DFT results

PET-OMat-S (machine-learned potential) gives CdS [No. 194] a V/N of 21.2 Å³/atom. When CdS (F-43m) is measured, the volume is 24.81 Å³/atom (diffraction). rSCAN gives AlGaSb2 [No. 115] (biaxial ε∥ = +2.4%, (001) plane) (remark: doubtful) an electron effective mass of 0.12 m_e.